{"formula": "cadmium zinc telluride (CdZnTe₂)", "sg": "R3m, #160", "case": "temperature: 300", "xc": "DFT-r2SCAN", "lattice thermal conductivity along c at 300 K by the Boltzmann equation in r2SCAN [W/(m K)]": 5.05, "measured": "Cd0.5Zn0.5Te (alloy, F-43m): thermal conductivity 2.473 W/(m K) (295 K, photopyroelectric diffusivity and effusivity)"}
{"formula": "lithium mercury tin telluride (Li₂HgSnTe₄)", "sg": "I-42m, #121", "case": "temperature: 300", "xc": "r2SCAN+rVV10", "lattice thermal conductivity along c at 300 K by the Boltzmann equation in r2SCAN [W/(m K)]": 0.93}
{"formula": "Zn₂SiS₂", "sg": "R3m, #160", "case": "temperature: 300", "xc": "DFT-r2SCAN", "lattice thermal conductivity along c at 300 K by the Boltzmann equation in r2SCAN [W/(m K)]": 18.35}
{"formula": "CaSiTeO₆", "sg": "P312, #149", "case": "temperature: 300", "xc": "DFT-r2SCAN", "lattice thermal conductivity along c at 300 K by the Boltzmann equation in r2SCAN [W/(m K)]": 6.01}
{"formula": "tristrontium tungstate", "sg": "P2₁/c, #14", "case": "temperature: 300", "xc": "DFT-r2SCAN", "lattice thermal conductivity along c at 300 K by the Boltzmann equation in r2SCAN [W/(m K)]": 1.47}
{"formula": "YAlTeO₆", "sg": "P312, #149", "case": "temperature: 300", "xc": "DFT-r2SCAN", "lattice thermal conductivity along c at 300 K by the Boltzmann equation in r2SCAN [W/(m K)]": 10.82}
{"formula": "tin arsenide (Sn₃As₄)", "sg": "P-43m, #215", "case": "temperature: 300", "xc": "DFT-r2SCAN", "lattice thermal conductivity along c at 300 K by the Boltzmann equation in r2SCAN [W/(m K)]": 9.81}
{"formula": "Al2GeO5", "sg": "Pnma", "case": "temperature: 300", "xc": "DFT-r2SCAN", "lattice thermal conductivity along c at 300 K by the Boltzmann equation in r2SCAN [W/(m K)]": 13.93}
{"formula": "BeZnSnGeP₄", "sg": "I-4, #82", "case": "temperature: 300", "xc": "DFT-r2SCAN", "lattice thermal conductivity along c at 300 K by the Boltzmann equation in r2SCAN [W/(m K)]": 28.20, "rise in the lattice thermal conductivity in r2SCAN at 300 K with one isotope of each element [%]": 9.6}
{"formula": "Al3AsSe3", "sg": "R3m", "case": "temperature: 300", "xc": "r2SCAN+rVV10", "lattice thermal conductivity along c at 300 K by the Boltzmann equation in r2SCAN [W/(m K)]": 16.26}
{"formula": "beryllium palladium telluride (Be₅PdTe₆)", "sg": "P4₂/mmc, #131", "case": "temperature: 300", "xc": "DFT-r2SCAN", "lattice thermal conductivity along c at 300 K by the Boltzmann equation in r2SCAN [W/(m K)]": 9.03}
{"formula": "AlN", "sg": "F-43m", "case": "temperature: 300, grain: 20", "xc": "DFT-r2SCAN", "lattice thermal conductivity along c at 300 K by the Boltzmann equation in r2SCAN [W/(m K)]": 312.79, "measured": "AlN (P63mc): thermal conductivity 180 W/(m K) (substrate ceramic)"}
{"formula": "ZnGa₂GeN₄", "sg": "P-42m, #111", "case": "temperature: 300, grain: 20", "xc": "DFT-r2SCAN", "lattice thermal conductivity along c at 300 K by the Boltzmann equation in r2SCAN [W/(m K)]": 92.69}
{"formula": "palladium platinum sulfide (PdPt₄S₅)", "sg": "P4₂/m, #84", "case": "temperature: 300", "xc": "DFT-r2SCAN", "lattice thermal conductivity along c at 300 K by the Boltzmann equation in r2SCAN [W/(m K)]": 42.37}
{"formula": "TlHg3Cd3GeSb3Se12", "sg": "R3", "case": "temperature: 300", "xc": "r2SCAN+rVV10", "lattice thermal conductivity along c at 300 K by the Boltzmann equation in r2SCAN [W/(m K)]": 0.26}
{"formula": "tetragonal TlInTe2", "sg": "I4/mcm", "case": "temperature: 300", "xc": "r2SCAN+rVV10", "lattice thermal conductivity along c at 300 K by the Boltzmann equation in r2SCAN [W/(m K)]": 1.01, "measured": "thermal conductivity 0.5 W/(m K) (TlSe type)"}
{"formula": "Ca2LuInTe4", "sg": "Cmmm", "case": "temperature: 300", "xc": "DFT-r2SCAN", "lattice thermal conductivity along c at 300 K by the Boltzmann equation in r2SCAN [W/(m K)]": 2.73}
{"formula": "β-cristobalite-type germanium(IV) oxide", "sg": "I-42d, #122", "case": "temperature: 300, grain: 20", "xc": "DFT-r2SCAN", "lattice thermal conductivity along c at 300 K by the Boltzmann equation in r2SCAN [W/(m K)]": 7.92, "measured": "GeO2 (P42/mnm): thermal conductivity 52.9 W/(m K) (film, 1100 nm, along c, 300 K, time-domain thermoreflectance)"}
{"formula": "SnS", "sg": "Ama2", "case": "temperature: 300", "xc": "r2SCAN+rVV10", "lattice thermal conductivity along c at 300 K by the Boltzmann equation in r2SCAN [W/(m K)]": 1.67, "measured": "SnS (Pnma): thermal conductivity 2.42 W/(m K) (single crystal, 300 K, light flash and DSC)"}
{"formula": "barium strontium germanide (BaSrGe)", "sg": "Pnma, #62", "case": "temperature: 300", "xc": "DFT-r2SCAN", "lattice thermal conductivity along c at 300 K by the Boltzmann equation in r2SCAN [W/(m K)]": 1.03}
{"formula": "CuAuSiTe₃", "sg": "P2₁, #4", "case": "temperature: 300", "xc": "DFT-r2SCAN", "lattice thermal conductivity along c at 300 K by the Boltzmann equation in r2SCAN [W/(m K)]": 0.49}
{"formula": "Ra₇Th(BO₃)₆", "sg": "R-3, #148", "case": "temperature: 300", "xc": "DFT-r2SCAN", "lattice thermal conductivity along c at 300 K by the Boltzmann equation in r2SCAN [W/(m K)]": 0.77}
{"formula": "BaNd2BeO5", "sg": "I4/mcm", "case": "temperature: 300", "xc": "DFT-r2SCAN", "lattice thermal conductivity along c at 300 K by the Boltzmann equation in r2SCAN [W/(m K)]": 6.00}
{"formula": "silver beryllium aluminum oxide (AgBe₃AlO₅)", "sg": "P-3m1, #164", "case": "temperature: 300", "xc": "DFT-r2SCAN", "lattice thermal conductivity along c at 300 K by the Boltzmann equation in r2SCAN [W/(m K)]": 15.46}
{"formula": "CsIn(TeO₃)BrCl", "sg": "P2₁/c, #14", "case": "temperature: 300", "xc": "DFT-r2SCAN", "lattice thermal conductivity along c at 300 K by the Boltzmann equation in r2SCAN [W/(m K)]": 0.32}
{"formula": "gallium antimonate", "sg": "Cmmm, #65", "case": "temperature: 300", "xc": "DFT-r2SCAN", "lattice thermal conductivity along c at 300 K by the Boltzmann equation in r2SCAN [W/(m K)]": 44.62}
{"formula": "GeSiO₄", "sg": "Cmmm, #65", "case": "temperature: 300", "xc": "DFT-r2SCAN", "lattice thermal conductivity along c at 300 K by the Boltzmann equation in r2SCAN [W/(m K)]": 68.61}
{"formula": "MgSi₂C₂", "sg": "R-3m, #166", "case": "temperature: 300", "xc": "DFT-r2SCAN", "lattice thermal conductivity along c at 300 K by the Boltzmann equation in r2SCAN [W/(m K)]": 34.28}
{"formula": "magnesium niobium oxide (MgNb₆O₁₆)", "sg": "Cm, #8", "case": "temperature: 300", "xc": "DFT-r2SCAN", "lattice thermal conductivity along c at 300 K by the Boltzmann equation in r2SCAN [W/(m K)]": 4.16}
{"formula": "lanthanum magnesium bismuth oxide (LaMgBiO)", "sg": "P4/nmm, #129", "case": "temperature: 300", "xc": "DFT-r2SCAN", "lattice thermal conductivity along c at 300 K by the Boltzmann equation in r2SCAN [W/(m K)]": 2.48}
{"formula": "LiAgCdSnSe₄", "sg": "I-4, #82", "case": "temperature: 300", "xc": "DFT-r2SCAN", "lattice thermal conductivity along c at 300 K by the Boltzmann equation in r2SCAN [W/(m K)]": 1.47}
{"formula": "PtHf5Zr6S24", "sg": "P-31m", "case": "temperature: 300", "xc": "r2SCAN+rVV10", "lattice thermal conductivity along c at 300 K by the Boltzmann equation in r2SCAN [W/(m K)]": 1.88}